Simulation summary

With DFT-PBEsol, we obtain for 8H-ZnS (initialized in form 1 of P63mc) a formation energy from the elements of -0.81 eV per atom. Experiment gives ZnS (F-43m) a formation enthalpy of -206.1 kJ/mol.
With DFT-r2SCAN, we obtain for NaCl-type CsBr a cell volume per atom of 49.0 Å³ per atom.
With optB88-vdW, we obtain for V3AlC2 (space group P63/mmc) (remark: doubtful: it includes the strain energy of another functional's geometry) a formation energy from the elements of -0.63 eV per atom.
Calculations on Li3Mn3AgO6 (space group P1) with DFT-r2SCAN yield a magnetization M of 0.00 μB/atom.
Calculations on Ga3Al3N3As2P (space group P31m) (-3.6% biaxial strain in the (0001) plane) with WC yield a density of electronic states g(E) within roughly 0.4 eV on either side of the Fermi level of 0.166 states/eV per atom.
Calculations on In4Te2SeS (space group P3m1) (-1.5% isotropic strain within the (0001) plane) with vdW-DF-C09 yield a cell volume per atom of 31.0 Å³ per atom.
With PBE0@PBE, we obtain for MoTe4Br (space group P-1) (2 GPa) a theoretical minimum direct energy gap of 1.740 eV.
With revPBE, we obtain for NbWIr6 (space group P-6m2) (+1% axial strain in the [0001] direction) a density of electronic states g(E) within roughly 0.2 eV on either side of the Fermi level of 0.461 states/eV per atom.
With DFT (LDA), we obtain for SrNb2C2 (space group P2/m) a density of electronic states g(E) within roughly 0.2 eV on either side of the Fermi level of 0.537 states/eV per atom.
With SevenNet-l3i5 (machine-learned potential), we obtain for Ge2Sn2S3Se (space group Cm) a cell volume per atom of 24.4 Å³ per atom.
Calculations on YGa2AlN4 (space group I-4m2) with DFT-PBEsol yield an average electron effective mass of 0.26 mₑ.
With AM05, we obtain for TaSbO5 (space group I4mm) a theoretical electronic band gap of 1.81 eV.